Calculated properties

When cubic RuScK₂O₆ [Fm3̄m] is calculated with MACE-MPA-0 (machine-learned potential), the compression modulus is 123 GPa.
We ran DFT (PBEsol) on Ti4Ni5Ga [P4/mmm] and found that its atomic volume is 12.9 Å³ per atom.
We ran PET-OMat-S (machine-learned potential) on tetragonal InCoRuV [P4mm] and found that its stiffness matrix element C44 is 81.39 GPa, its Hill-averaged Poisson ratio is 0.307, its longitudinal wave velocity of the polycrystalline aggregate is 5.342 km s⁻¹, its polycrystalline shear wave velocity is 2.818 km s⁻¹ and its Debye characteristic temperature from elastic data is 384.3 K.
When LuSF (R-3m) is measured, a = 3.975, c = 24.629 Å (diffraction). When LuSF (hexagonal β, P63/mmc) is measured, the density is 6.73 g/cm³ (X-ray density). We ran DFT (r2SCAN) on LuSF [R-3m] and found that its lattice constant a is 3.913 Å, its length of lattice vector c is 24.84 Å, its mass density is 6.838 g/cm³, its mean distance to the closest neighbouring atom is 2.483 Å, its min. S–1NN distance is 2.678 Å and its d_max from S to its first coordination shell is 2.702 Å.
When monoclinic In₂CaSiO₆ [Cc] (-3.6% (001) biaxial strain) is calculated with rev-vdW-DF2, the theoretical min. direct gap is 2.362 eV.
We ran DFT (PBEsol) on tetragonal AgAuLa [I4mm] and found that its mass density is 10.71 g/cm³, its mean distance to the closest neighbouring atom is 3.034 Å, its lattice constant a is 3.813 Å, its length of lattice vector c is 9.464 Å and its average of the 10 shortest interatomic distances from the La site is 3.145 Å.
When monoclinic Bi₃PtNi [P2₁/m] (+1.5% strain applied along the [001] axis) is calculated with PET-OMAD-S (machine-learned potential), the atomic volume is 23.0 Å³ per atom.
Experiment gives unstrained GaAgO2 (β, cristobalite structure, Pna21) a band gap of 2.18 eV. We ran DSH on α-GaAgO₂ (under uniaxial strain of +1.6% in the [0001] direction, other dimensions fixed) and found that its theoretical min. direct gap is 3.660 eV.
When cubic LiS [Fm3̄m] is calculated with BEEF-vdW, the heat of formation is -0.61 eV per atom.
When orthorhombic Zn₃MgCa₃ [Imm2] is calculated with PET-OMAD-S (machine-learned potential), the lowest zone-center optical phonon frequency (negative if imaginary) is 61.38 cm⁻¹.
When Y2C3 [I-43d] (-1% uniaxial strain along [110]) is calculated with DFT (r2SCAN) (remark: doubtful: the cells may differ in a second way, such as a distortion that only some of them made, so their differences needn't come from the stated change), the min. Y–1NN distance is 2.469 Å.
When hexagonal AlV₅C₂ [P6̄m2] is calculated with MVS, the DOS within ~0.2 eV of EF is 0.853 states/eV per atom.
We ran PET-MAD-S 1.6 (machine-learned potential) on trigonal AlCu₆La₂ [P3̄m1] and found that its heat of formation is -0.17 eV per atom.
We ran DFT (PBEsol) on orthorhombic Hg₂SnSTe₂ [Imm2] and found that its atomic volume is 26.0 Å³ per atom.
We ran DFT (PBEsol) on α-SnWO₄ (shear strain of +2.4% between the [010] and [001] directions) and found that its harmonic mean of the directional hole effective masses is 1.399 mₑ, its energy relative to the unstrained structure is 1.489 meV/atom and its shearing stress (τ) is 1.454 GPa.
We ran hybrid DFT (HSE06) on orthorhombic CuW [Pmma] and found that its theoretical band gap is 0.00 eV.
When cubic CuPdPtFe [F4̄3m] is calculated with r2SCAN+rVV10, the total magnetic moment per atom is 0.98 μB per atom.
We ran DFT (PBEsol) on cubic Mn₄TaTi [F4̄3m] and found that its heat of formation is -0.29 eV per atom.
When FeIr4In3 [P4/mmm] is calculated with DFT (r2SCAN), the atomic volume is 16.0 Å³ per atom.
When orthorhombic AlLa₂Si [Amm2] is calculated with DFT (LDA), the DOS within ~0.2 eV of EF is 0.813 states/eV per atom.
When orthorhombic AlZr₆Mg [Cmmm] (P4/mmm site ordering) is calculated with MS-PBEl, the DOS within ~0.4 eV of EF is 0.914 states/eV per atom.
We ran TM on tetragonal Al₄NiPtRu₂ [P4mm] and found that its heat of formation is -0.75 eV per atom.
We ran hybrid DFT (HSE06) on hexagonal Ru₇Ge₃Si [P6̄m2] and found that its total magnetic moment per atom is 0.39 μB per atom.
When orthorhombic Ga₄CuAgPtNi [Pmm2] is calculated with DFT (PBEsol), the atomic volume is 14.4 Å³ per atom.
We ran HSE06+D3 on triclinic Li₄H₁₆Sb₃PC₄O₁₂ [P1] (keeping the Li₄H₁₆As₃PC₄O₁₂ lattice) and found that its theoretical min. direct gap is 5.255 eV.
We ran PET-OMAD-S+D3(BJ) (machine-learned potential) on HfSnPt2S8 [C2/m] and found that its energy relative to the C2/m ordering with 67% unlike pairs is -0.238 meV/atom.
We ran r2SCAN+rVV10 on tetragonal TaRb₂FrTe₄ [P4̄2c] (P222 chemical order, 33% hetero-pairs) (remark: doubtful: it includes the strain energy of another functional's geometry) and found that its energy difference ΔE with respect to the I4̄2m ordered configuration is 5.027 meV/atom.
We ran DFT (PBEsol) on tetragonal GaNi₅P [P4/mmm] (-1% (100) biaxial strain) and found that its DOS within ~0.2 eV of EF is 0.182 states/eV per atom, its energy relative to the unstrained structure is 2.491 meV/atom and its mean in-plane stress (negative in compression) is -3.373 GPa.
We ran DFT (PBEsol) on orthorhombic Nb₂S₅ [Pnma] (remark: doubtful) and found that its harmonic mean of the directional hole effective masses is 1.332 mₑ.
Measurements on InK3F6 (Fd-3) find a volume of 17.36 Å³/atom (diffraction). We ran DFT (r2SCAN) on tetragonal InK₃F₆ [I4/m] and found that its atomic volume is 17.7 Å³ per atom.
We ran SOGGA on cubic Ti₂MgO₄ and found that its DOS within ~0.4 eV of EF is 0.565 states/eV per atom.
When ZrTa3Al2 [Fmm2] is calculated with DFT (r2SCAN), the heat of formation is -0.23 eV per atom.